Simulation summary

According to LAK, a substitutional gallium impurity at the aluminum site (Ga_Al) in MgAlB4 (Immm, #71) (1 of 4 replaced) has a density of states within about 0.4 eV of the Fermi energy of 0.124 states/eV per atom.
According to PBE, Ge5Si(010) surface (Imm2, #44) (18.2 Å slab, dangling bonds saturated with H) has an ionization potential of 4.37 eV.
At the r2SCAN level, a substitutional magnesium impurity at the mercury site (Mg_Hg) in PtHg4 (Im-3m, #229) (x_Mg = 25%) shows a length of lattice vector a of 6.239 Å, a mean dopant–neighbour distance over the 2 closest atoms of 2.624 Å and a change in average atomic volume of -3.249 %.
At the MACE-MPA-0+D3(BJ) (machine-learned potential) level, HfPt2Se6 (C2/m, #12) (remark: without LO-TO splitting) shows a maximum zone-center phonon frequency (no LO-TO splitting) of 218 cm⁻¹.
At the PBE level, cubic potassium hexabromoplatinate(IV) (Fm-3m, #225) shows an enthalpy of formation of -1.10 eV/atom. As measured, it has a formation enthalpy of -1040 kJ/mol, or -1.198 eV/atom (single crystal, 298 K).
According to r2SCAN, a sheet of Zr8N8Cl6IBr (remark: doubtful) has an electron affinity (EA) of 4.59 eV.
According to r²SCAN+rVV10+SOC, a neutral sulfur vacancy defect (Vac_S) (site 6 of 7) in Mo3ReS7Te (P3m1, #156) (36-atom supercell, referenced to the pure elements) (remark: doubtful: it includes the strain energy of another functional's geometry) has a defect formation energy of 3.27 eV.
According to HSEsol, MgZn3O4 (R3m, #160) has a calculated E_g^dir of 2.707 eV. Experimentally, MgZn3O4 (alloy, P63mc) has a band gap of 3.83 eV (film, optical absorption).
At the LDA level, a neutral tungsten vacancy defect (Vac_W) in C11b tungsten disilicide (supercell size: 27 atoms) shows a density of states within about 0.4 eV of the Fermi energy of 0.161 states/eV per atom.
At the PBE level, InAlN2(11-20) surface (P3m1, #156) (film 5.0 angstroms in thickness) shows an ionization potential of 5.09 eV.
At the r2SCAN level, ScTaFe2 (Fm-3m) (remark: doubtful) shows a density of states within about 0.2 eV of the Fermi energy of 0.167 states/eV per atom and an average Fermi velocity of 3.227 10⁵ m/s.
According to PBE+D3(BJ), a nanosheet of BiSbTe3 (C2/m, #12) (1-layer-thick film) has an ionization potential of 5.11 eV.
According to PBE, CdHgZnTe3 (P3m1, #156) (at a (0001) biaxial strain of -2.4%, indices referred to the ordered structure's axes) has a calculated electronic gap between occupied and empty levels of 0.127 eV.
At the PET-MAD-S 1.6 (machine-learned potential) level, IrPtSi2(100) surface (Pmn21, #31) (film 3.5 angstroms in thickness) shows a surface energy per unit area of 1.48 J/m^2.
At the PBEsol level, In2Ga(001) surface (I4/mmm, #139) (film 18.9 angstroms in thickness) shows a density of states within about 0.2 eV of the Fermi energy of 0.416 states/eV per atom.
At the PBE level, β-gallium oxide(100) surface (C2/m, #12) (film 6.0 angstroms in thickness) shows an ionization potential of 7.17 eV.
According to r²SCAN+D3(BJ)-ATM, MgZn4O5 (Imm2, #44) (remark: doubtful) has a hole effective mass m_h* harmonically averaged over directions of 0.712 m0.
At the RPBE level, Si2N2O (Cmc21) shows a calculated maximum bandgap in the neighbourhood of the Fermi energy of 5.350 eV and a calculated electronic gap between occupied and empty levels of 5.350 eV.
At the PBE level, a substitutional indium impurity at the cadmium site (In_Cd) (site 3 of 3) in Cd3Hg2Te5 (Cm, #8) (1 of 9 replaced) shows a calculated electronic gap between occupied and empty levels of 0.000 eV.
At the PBE level, a film, in (10-10) orientation, of TaNbC2 (~8 Å thick) shows a density of states within about 0.2 eV of the Fermi energy of 0.378 states/eV per atom.
According to PBE, a neutral yttrium vacancy defect (Vac_Y) in YAgF4 (R-3m, #166) (supercell size: 24 atoms) has a calculated electronic gap between occupied and empty levels of 0.000 eV.
According to PET-OMAD-S (machine-learned potential), the (10-10) surface of Hf2CN (P-3m1) (10.9 Å film) has a surface energy per unit area of 2.34 J/m^2.
At the PBE+D3(BJ) level, a substitutional iodine impurity at the tellurium site (I_Te) (site 5 of 5) in CuSb2GaTe5 (P3m1, #156) (1 of 20 replaced) shows a length of lattice vector a of 4.135 Å, a c lattice constant of 16.48 Å, a mean dopant–neighbour distance over the 3 closest atoms of 3.164 Å and a change in average atomic volume of 1.314 %.
According to PBE+D3(BJ), a nanosheet of Cu2SeTe (Pmm2, #25) (2 layers thick) has a density of states within about 0.2 eV of the Fermi energy of 0.407 states/eV per atom.